Calculated properties

Compound	Space group	System	observed	Method	Remark	Calculated band gap [eV]
α-V2O5	-	-1% biaxial strain in the (001) plane	unstrained V2O5 (orthorhombic alpha-V2O5, Pmmn): optical gap 2.47 eV (powder, UV-Vis absorption)	HSE06	-	3.53
thortveitite (Sc2Si2O7)	C2/m, No. 12	-2.4% biaxial strain in the (001) plane	-	HSE06	-	6.48
ZrCs2F6	P-3m1, No. 164	on the lattice of Cs2TiF6	-	DD-r2SCANH	-	12.14
ordered Hf0.2Ti0.8S0.8Se1.2	P3m1, No. 156	-2.4% uniaxial strain along [1-100]	-	rVV10	-	0.00
C54 TiSi2	Fddd, No. 70	-3.6% biaxial strain in the (001) plane, other dimensions held	unstrained TiSi2 (face-centred orthorhombic, Fddd): band gap 0 eV (a metal, no gap)	HSE06	-	0.00
A15 Nb3Si	Pm-3n, No. 223	+1% uniaxial strain along [110], other dimensions held	unstrained Nb3Si (Pm-3n): band gap 0 eV (a metal, no gap)	HSE06	-	0.00
AgPt2	I4/mmm, No. 139	-	-	HISS	-	0.00
ordered Sn0.5Ge0.5S0.25Se0.75	Pm, No. 6	-	-	r²SCAN	-	0.93
Sr2TiGeO6	Fm-3m	-	-	SOGGA	-	2.79
NdOF	P4/nmm, No. 129	-	-	PBEsol	doubtful: the gap is so narrow that the bands may be crossed or inverted	0.03
CuPdRhSc	Pmmm, No. 47	-	-	HSE06	-	0.00
NbTaCN	Pmma, No. 51	-	-	HSE06	-	0.00